Calculations on fcc Au with r2SCAN yield a volume of 17.5 Å3/atom. Experiment gives it a volume of 16.88 Å³/atom (293 K, diffraction).
With revTPSS, we obtain for tetragonal Al$_2$AsInP$_2$ (space group I$\bar{4}$m2) ((001) in-plane biaxial strain of +3%) a volume of 23.6 Å3/atom.
With LDA, we obtain for galena (PbS) (4 GPa) a volume of 23.5 Å3/atom. As measured, PbS (Fm-3m) at ambient pressure has a volume of 25.86 Å³/atom (120 K, diffraction).
Calculations on rhombohedral HfN$_2$Zr (space group R$\bar{3}$m) with PBEsol yield a volume of 11.6 Å3/atom.